Computed values

monoclinic niobium diantimonide (space group C2/m) was studied in r²SCAN, where its V/N equals 22.9 Å³/atom. Experiment gives it a volume of 22.25 Å³/atom (130 K, diffraction).